Ba3Fe2Ge4O14 (C2)
functional: Boltzmann equation in the hybrid HSE06
off-diagonal fraction κ_OD/κ_L at 300 K from phonon Boltzmann transport at the HSE06 level: 22.38 %
average phonon linewidth-to-frequency ratio at 300 K from the Boltzmann transport equation with HSE06: 2.78 %

ordered Mg0.2Cd0.8S (I-4)
functional: Boltzmann equation in the hybrid HSE06
off-diagonal fraction κ_OD/κ_L at 300 K from phonon Boltzmann transport at the HSE06 level: 1.03 %
HSE06 Boltzmann-transport lattice thermal conductivity anisotropy (highest/lowest direction) at 300 K: 1.16
HSE06 Boltzmann-transport lattice thermal conductivity κ_l along the poorest-conducting direction at 300 K: 8.48 W m-1 K-1
mean phonon Γ/ω (HSE06, 300 K): 1.3 %
HSE06-BTE ⟨κ_l⟩ at 300 K: 9.40 W m-1 K-1

Gd2TiO5 (Pnma)
functional: Boltzmann equation in the hybrid HSE06
off-diagonal fraction κ_OD/κ_L at 300 K from phonon Boltzmann transport at the HSE06 level: 8.78 %
average phonon linewidth-to-frequency ratio at 300 K from the Boltzmann transport equation with HSE06: 2.37 %

LiAlSi (F-43m)
functional: Boltzmann equation in the hybrid HSE06
off-diagonal fraction κ_OD/κ_L at 300 K from phonon Boltzmann transport at the HSE06 level: 0.72 %
HSE06 Boltzmann-transport lattice thermal conductivity anisotropy (highest/lowest direction) at 300 K: 1.00
HSE06 Boltzmann-transport lattice thermal conductivity κ_l along the poorest-conducting direction at 300 K: 19.84 W m-1 K-1
mean phonon Γ/ω (HSE06, 300 K): 0.8 %
HSE06-BTE ⟨κ_l⟩ at 300 K: 19.84 W m-1 K-1

EuGd2Te4 (P2/m)
functional: Boltzmann equation in the hybrid HSE06
off-diagonal fraction κ_OD/κ_L at 300 K from phonon Boltzmann transport at the HSE06 level: 3.57 %
mean phonon Γ/ω (HSE06, 300 K): 1.3 %

scheelite-type strontium molybdate (I4_1/a)
functional: Boltzmann equation in the hybrid HSE06
off-diagonal fraction κ_OD/κ_L at 300 K from phonon Boltzmann transport at the HSE06 level: 9.43 %
HSE06 Boltzmann-transport lattice thermal conductivity anisotropy (highest/lowest direction) at 300 K: 1.16
κ_L along the lowest-κ_L direction (HSE06, 300 K): 2.75 W m-1 K-1
average phonon linewidth-to-frequency ratio at 300 K from the Boltzmann transport equation with HSE06: 2.26 %
HSE06-BTE ⟨κ_l⟩ at 300 K: 3.04 W m-1 K-1
experiment: thermal conductivity = 4.2 W/(m K) (tetragonal, single crystal, along c, 300 K)

hexagonal YGaO3 (P6_3cm)
functional: Boltzmann equation in the hybrid HSE06
off-diagonal fraction κ_OD/κ_L at 300 K from phonon Boltzmann transport at the HSE06 level: 7.87 %
HSE06 Boltzmann-transport lattice thermal conductivity anisotropy (highest/lowest direction) at 300 K: 1.54
HSE06 Boltzmann-transport lattice thermal conductivity κ_l along the poorest-conducting direction at 300 K: 8.75 W m-1 K-1
mean phonon Γ/ω (HSE06, 300 K): 3.0 %
HSE06-BTE ⟨κ_l⟩ at 300 K: 10.32 W m-1 K-1

iridarsenite (IrAs2) (P21/c)
functional: Boltzmann equation in the hybrid HSE06
off-diagonal fraction κ_OD/κ_L at 300 K from phonon Boltzmann transport at the HSE06 level: 0.21 %
HSE06 Boltzmann-transport lattice thermal conductivity anisotropy (highest/lowest direction) at 300 K: 1.14
HSE06 Boltzmann-transport lattice thermal conductivity κ_l along the poorest-conducting direction at 300 K: 34.78 W m-1 K-1
mean phonon Γ/ω (HSE06, 300 K): 0.2 %
HSE06 lattice thermal conductivity κ_lat at 300 K, averaged over x, y and z: 37.79 W m-1 K-1

ordered Ba0.5Sr0.5Fe2O4 (P-31m)
functional: Boltzmann equation in the hybrid HSE06
off-diagonal fraction κ_OD/κ_L at 300 K from phonon Boltzmann transport at the HSE06 level: 28.70 %
average phonon linewidth-to-frequency ratio at 300 K from the Boltzmann transport equation with HSE06: 5.93 %

CuNiMnO4 (Imma)
functional: Boltzmann equation in the hybrid HSE06
off-diagonal fraction κ_OD/κ_L at 300 K from phonon Boltzmann transport at the HSE06 level: 9.53 %
average phonon linewidth-to-frequency ratio at 300 K from the Boltzmann transport equation with HSE06: 3.69 %

Rb2NaMnF6 (I4/mmm)
functional: Boltzmann equation in the hybrid HSE06
off-diagonal fraction κ_OD/κ_L at 300 K from phonon Boltzmann transport at the HSE06 level: 16.00 %
average phonon linewidth-to-frequency ratio at 300 K from the Boltzmann transport equation with HSE06: 6.70 %

ScAlCO (P6_3mc)
functional: Boltzmann equation in the hybrid HSE06
off-diagonal fraction κ_OD/κ_L at 300 K from phonon Boltzmann transport at the HSE06 level: 0.55 %
HSE06 Boltzmann-transport lattice thermal conductivity anisotropy (highest/lowest direction) at 300 K: 1.15
HSE06 Boltzmann-transport lattice thermal conductivity κ_l along the poorest-conducting direction at 300 K: 24.75 W m-1 K-1
average phonon linewidth-to-frequency ratio at 300 K from the Boltzmann transport equation with HSE06: 0.89 %
HSE06-BTE ⟨κ_l⟩ at 300 K: 27.26 W m-1 K-1
κ_l,avg (HSE06, T = 300 K, grain size 20 nm): 8.87 W m-1 K-1

PbGd2Se4 (P2/m)
functional: Boltzmann equation in the hybrid HSE06
off-diagonal fraction κ_OD/κ_L at 300 K from phonon Boltzmann transport at the HSE06 level: 11.21 %
average phonon linewidth-to-frequency ratio at 300 K from the Boltzmann transport equation with HSE06: 3.15 %

α-AgGaO2 (R-3m)
functional: Boltzmann equation in the hybrid HSE06
off-diagonal fraction κ_OD/κ_L at 300 K from phonon Boltzmann transport at the HSE06 level: 0.79 %
HSE06 Boltzmann-transport lattice thermal conductivity anisotropy (highest/lowest direction) at 300 K: 1.49
HSE06 Boltzmann-transport lattice thermal conductivity κ_l along the poorest-conducting direction at 300 K: 19.04 W m-1 K-1
average phonon linewidth-to-frequency ratio at 300 K from the Boltzmann transport equation with HSE06: 1.63 %
HSE06 lattice thermal conductivity κ_lat at 300 K, averaged over x, y and z: 22.17 W m-1 K-1

DyTiSbO6 (P312)
functional: Boltzmann equation in the hybrid HSE06
off-diagonal fraction κ_OD/κ_L at 300 K from phonon Boltzmann transport at the HSE06 level: 3.04 %
HSE06 Boltzmann-transport lattice thermal conductivity anisotropy (highest/lowest direction) at 300 K: 1.21
κ_L along the lowest-κ_L direction (HSE06, 300 K): 6.33 W m-1 K-1
average phonon linewidth-to-frequency ratio at 300 K from the Boltzmann transport equation with HSE06: 1.68 %
HSE06-BTE ⟨κ_l⟩ at 300 K: 7.22 W m-1 K-1

YZnAsO (P4/nmm)
functional: Boltzmann equation in the hybrid HSE06
off-diagonal fraction κ_OD/κ_L at 300 K from phonon Boltzmann transport at the HSE06 level: 3.04 %
HSE06 Boltzmann-transport lattice thermal conductivity anisotropy (highest/lowest direction) at 300 K: 2.26
HSE06 Boltzmann-transport lattice thermal conductivity κ_l along the poorest-conducting direction at 300 K: 2.89 W m-1 K-1
average phonon linewidth-to-frequency ratio at 300 K from the Boltzmann transport equation with HSE06: 2.33 %
HSE06 lattice thermal conductivity κ_lat at 300 K, averaged over x, y and z: 5.32 W m-1 K-1

Ruddlesden-Popper Ca3Ti2O7
functional: Boltzmann equation in the hybrid HSE06
off-diagonal fraction κ_OD/κ_L at 300 K from phonon Boltzmann transport at the HSE06 level: 32.33 %
HSE06 Boltzmann-transport lattice thermal conductivity anisotropy (highest/lowest direction) at 300 K: 1.09
HSE06 Boltzmann-transport lattice thermal conductivity κ_l along the poorest-conducting direction at 300 K: 3.28 W m-1 K-1
average phonon linewidth-to-frequency ratio at 300 K from the Boltzmann transport equation with HSE06: 3.86 %
HSE06 lattice thermal conductivity κ_lat at 300 K, averaged over x, y and z: 3.48 W m-1 K-1

Ca5Al2Sb6 (Pbam)
functional: Boltzmann equation in the hybrid HSE06
off-diagonal fraction κ_OD/κ_L at 300 K from phonon Boltzmann transport at the HSE06 level: 10.84 %
HSE06 Boltzmann-transport lattice thermal conductivity anisotropy (highest/lowest direction) at 300 K: 2.28
κ_L along the lowest-κ_L direction (HSE06, 300 K): 1.06 W m-1 K-1
average phonon linewidth-to-frequency ratio at 300 K from the Boltzmann transport equation with HSE06: 2.01 %
HSE06-BTE ⟨κ_l⟩ at 300 K: 1.55 W m-1 K-1
experiment: thermal conductivity = 1.5 W/(m K) (polycrystal, 305 K, less the electrons' part)

Mn4Nb2O9 (P-3c1)
functional: Boltzmann equation in the hybrid HSE06
off-diagonal fraction κ_OD/κ_L at 300 K from phonon Boltzmann transport at the HSE06 level: 19.12 %
average phonon linewidth-to-frequency ratio at 300 K from the Boltzmann transport equation with HSE06: 3.80 %

Cs2ThTe3 (C2/m)
functional: Boltzmann equation in the hybrid HSE06
off-diagonal fraction κ_OD/κ_L at 300 K from phonon Boltzmann transport at the HSE06 level: 27.09 %
HSE06 Boltzmann-transport lattice thermal conductivity anisotropy (highest/lowest direction) at 300 K: 1.51
κ_L along the lowest-κ_L direction (HSE06, 300 K): 0.318 W m-1 K-1
average phonon linewidth-to-frequency ratio at 300 K from the Boltzmann transport equation with HSE06: 5.50 %
HSE06-BTE ⟨κ_l⟩ at 300 K: 0.39 W m-1 K-1

ordered Mg0.8Hg0.2Se (R3m)
functional: Boltzmann equation in the hybrid HSE06
off-diagonal fraction κ_OD/κ_L at 300 K from phonon Boltzmann transport at the HSE06 level: 2.00 %
HSE06 Boltzmann-transport lattice thermal conductivity anisotropy (highest/lowest direction) at 300 K: 3.89
HSE06 Boltzmann-transport lattice thermal conductivity κ_l along the poorest-conducting direction at 300 K: 1.66 W m-1 K-1
average phonon linewidth-to-frequency ratio at 300 K from the Boltzmann transport equation with HSE06: 2.01 %
HSE06-BTE ⟨κ_l⟩ at 300 K: 4.87 W m-1 K-1
κ_l,avg (HSE06, T = 300 K, grain size 20 nm): 1.97 W m-1 K-1

NiV2Te2O10 (P-1)
functional: Boltzmann equation in the hybrid HSE06
off-diagonal fraction κ_OD/κ_L at 300 K from phonon Boltzmann transport at the HSE06 level: 14.46 %
average phonon linewidth-to-frequency ratio at 300 K from the Boltzmann transport equation with HSE06: 2.84 %

CuIn2AsS2 (I-4m2)
functional: Boltzmann equation in the hybrid HSE06
off-diagonal fraction κ_OD/κ_L at 300 K from phonon Boltzmann transport at the HSE06 level: 1.64 %
HSE06 Boltzmann-transport lattice thermal conductivity anisotropy (highest/lowest direction) at 300 K: 1.21
HSE06 Boltzmann-transport lattice thermal conductivity κ_l along the poorest-conducting direction at 300 K: 5.74 W m-1 K-1
mean phonon Γ/ω (HSE06, 300 K): 2.9 %
HSE06-BTE ⟨κ_l⟩ at 300 K: 6.55 W m-1 K-1

inverse spinel MgGa2O4 (Imma)
functional: Boltzmann equation in the hybrid HSE06
off-diagonal fraction κ_OD/κ_L at 300 K from phonon Boltzmann transport at the HSE06 level: 1.51 %
HSE06 anisotropy ratio (max/min) of the lattice thermal conductivity at 300 K: 1.12
κ_L along the lowest-κ_L direction (HSE06, 300 K): 27.6 W m-1 K-1
mean phonon Γ/ω (HSE06, 300 K): 1.1 %
HSE06-BTE ⟨κ_l⟩ at 300 K: 28.98 W m-1 K-1
experiment: MgGa2O4 (spinel, Fd-3m): thermal conductivity = 16.26 W/(m K) (single crystal, 298 K)

manganese(III) arsenate (P2_1/c)
functional: Boltzmann equation in the hybrid HSE06
off-diagonal fraction κ_OD/κ_L at 300 K from phonon Boltzmann transport at the HSE06 level: 17.57 %
mean phonon Γ/ω (HSE06, 300 K): 3.4 %

RuSi2 (Cmce)
functional: Boltzmann equation in the hybrid HSE06
off-diagonal fraction κ_OD/κ_L at 300 K from phonon Boltzmann transport at the HSE06 level: 2.26 %
HSE06 Boltzmann-transport lattice thermal conductivity anisotropy (highest/lowest direction) at 300 K: 1.13
HSE06 Boltzmann-transport lattice thermal conductivity κ_l along the poorest-conducting direction at 300 K: 20.95 W m-1 K-1
average phonon linewidth-to-frequency ratio at 300 K from the Boltzmann transport equation with HSE06: 0.37 %
HSE06-BTE ⟨κ_l⟩ at 300 K: 22.26 W m-1 K-1
κ_l,avg (HSE06, T = 300 K, grain size 20 nm): 6.6 W m-1 K-1

Y3NbO7 (C222_1)
functional: Boltzmann equation in the hybrid HSE06
off-diagonal fraction κ_OD/κ_L at 300 K from phonon Boltzmann transport at the HSE06 level: 27.71 %
HSE06 Boltzmann-transport lattice thermal conductivity anisotropy (highest/lowest direction) at 300 K: 1.33
HSE06 Boltzmann-transport lattice thermal conductivity κ_l along the poorest-conducting direction at 300 K: 2.31 W m-1 K-1
average phonon linewidth-to-frequency ratio at 300 K from the Boltzmann transport equation with HSE06: 3.82 %
HSE06 lattice thermal conductivity κ_lat at 300 K, averaged over x, y and z: 2.6 W m-1 K-1

ScGaO3 (P6_3cm)
functional: Boltzmann equation in the hybrid HSE06
off-diagonal fraction κ_OD/κ_L at 300 K from phonon Boltzmann transport at the HSE06 level: 7.15 %
HSE06 Boltzmann-transport lattice thermal conductivity anisotropy (highest/lowest direction) at 300 K: 1.03
HSE06 Boltzmann-transport lattice thermal conductivity κ_l along the poorest-conducting direction at 300 K: 11.75 W m-1 K-1
mean phonon Γ/ω (HSE06, 300 K): 1.9 %
HSE06 lattice thermal conductivity κ_lat at 300 K, averaged over x, y and z: 11.86 W m-1 K-1

Bi2SiO5 (Cmc21)
functional: Boltzmann equation in the hybrid HSE06
off-diagonal fraction κ_OD/κ_L at 300 K from phonon Boltzmann transport at the HSE06 level: 24.88 %
HSE06 Boltzmann-transport lattice thermal conductivity anisotropy (highest/lowest direction) at 300 K: 3.00
HSE06 Boltzmann-transport lattice thermal conductivity κ_l along the poorest-conducting direction at 300 K: 1.03 W m-1 K-1
average phonon linewidth-to-frequency ratio at 300 K from the Boltzmann transport equation with HSE06: 4.49 %
HSE06 lattice thermal conductivity κ_lat at 300 K, averaged over x, y and z: 1.88 W m-1 K-1

calcium oxide
functional: Boltzmann equation in the hybrid HSE06
off-diagonal fraction κ_OD/κ_L at 300 K from phonon Boltzmann transport at the HSE06 level: 0.61 %
HSE06 Boltzmann-transport lattice thermal conductivity anisotropy (highest/lowest direction) at 300 K: 1.00
κ_L along the lowest-κ_L direction (HSE06, 300 K): 25.5 W m-1 K-1
average phonon linewidth-to-frequency ratio at 300 K from the Boltzmann transport equation with HSE06: 1.63 %
HSE06-BTE ⟨κ_l⟩ at 300 K: 25.48 W m-1 K-1
experiment: thermal conductivity = 30 W/(m K) (300 K)

YAl2N3 (Cmc21)
functional: Boltzmann equation in the hybrid HSE06
off-diagonal fraction κ_OD/κ_L at 300 K from phonon Boltzmann transport at the HSE06 level: 1.30 %
HSE06 Boltzmann-transport lattice thermal conductivity anisotropy (highest/lowest direction) at 300 K: 1.39
HSE06 Boltzmann-transport lattice thermal conductivity κ_l along the poorest-conducting direction at 300 K: 15.80 W m-1 K-1
average phonon linewidth-to-frequency ratio at 300 K from the Boltzmann transport equation with HSE06: 0.78 %
HSE06-BTE ⟨κ_l⟩ at 300 K: 18.68 W m-1 K-1
κ_l,avg (HSE06, T = 300 K, grain size 20 nm): 5.26 W m-1 K-1

Na3BiO4 (P2/c)
functional: Boltzmann equation in the hybrid HSE06
off-diagonal fraction κ_OD/κ_L at 300 K from phonon Boltzmann transport at the HSE06 level: 12.37 %
HSE06 anisotropy ratio (max/min) of the lattice thermal conductivity at 300 K: 1.48
κ_L along the lowest-κ_L direction (HSE06, 300 K): 2.03 W m-1 K-1
mean phonon Γ/ω (HSE06, 300 K): 3.5 %
HSE06-BTE ⟨κ_l⟩ at 300 K: 2.51 W m-1 K-1